D019 Fe3Ge (space group P63/mmc) by LDA → density of states within about 0.4 eV of the Fermi level 0.783 states/eV per atom, spin polarisation near the Fermi level -31.07 %, largest spin moment on one atom 2.218 μB; vs measured: ordered moment 2 μB (hexagonal kagome, Mn3Sn type, for Fe)
Ti2AlC MAX phase (space group P63/mmc), Au substituting for Ti, 1 in 16 by PBEsol → density of states within about 0.4 eV of the Fermi level 0.487 states/eV per atom